DFT results

compound  symmetry  system  functional  result  experiment
AgBa  No. 62  -  r2SCAN  adsorption energy of H2O by r2SCAN -0.75 eV; adsorption energy of NH3 by r2SCAN -0.54 eV; adsorption energy of H2O less that of NH3 by r2SCAN -0.211 eV  -
SnInAg₂Nd₂(01-12)  No. 156  -  r2SCAN+rVV10  surface energy 1.12 J/m²  -
cubic perovskite PaKO₃(100)  -  -  the study of adsorption in HSE06+D4 (starting from r2SCAN's structures)  adsorption energy of CO by HSE06+D4 -0.44 eV  -
Hg₂SrTe₃  No. 9  -  r2SCAN+rVV10  magnetic moment 0.00 μB per atom  -
Nb₁₄Ba₁₃O₄₂  No. 2  -  HSE06  formation energy -2.91 eV per atom  -
V₄CaBaN₈  No. 162  -  r2SCAN  formation energy -1.19 eV per atom  -
VCoMg₃₀O₃₂  No. 123  -  r2SCAN+U  largest atomic moment 2.58 μB; magnetisation 0.00 T; lead of parallel spins over the best other order -4 meV per magnetic atom  -
Pd7In  I4/mmm  interstitial F  r2SCAN  binding energy of one added F atom -0.36 eV; volume that one added F atom takes up 17.5 Å³; change of the cell's net moment with one F atom added 6.04 μB  -
NaGeP  P63mc  -  the study of doping limits (r2SCAN+rVV10, against HSE06's band edges)  p-type doping limit above the valence-band top -0.31 eV; n-type doping limit below the conduction-band bottom -0.25 eV; higher doping limit -0.25 eV  -
211 MAX phase AlTa₂C  -  -  r2SCAN  density 11.67 g/cm³; energy above competing phases 5 meV/atom; cohesive energy 7.37 eV/atom; states at Fermi level 0.31 per eV per atom  density 11.46 g/cm³
Ta2PtSe7  C2/m  (201) surface  r2SCAN+rVV10  work function 5.43 eV  -
SnZnP₁₄  No. 62  -  HSE06  theoretical band gap 1.90 eV  band gap 1.6 eV
Cu₂YKO₄  No. 123  -  r2SCAN  formation energy -1.89 eV per atom  -
PrTlTe₄  No. 125  -  r2SCANh  volume 35.3 Å³ per atom  -
half-Heusler ZnLiP  -  -  HSE06  theoretical band gap 1.91 eV  band gap 2.04 eV (direct)
Mo₂Hf₂C₃  No. 166  -  r2SCAN  density 11.19 g/cm³; energy above competing phases 42 meV/atom; cohesive energy 7.32 eV/atom; states at Fermi level 0.37 per eV per atom  -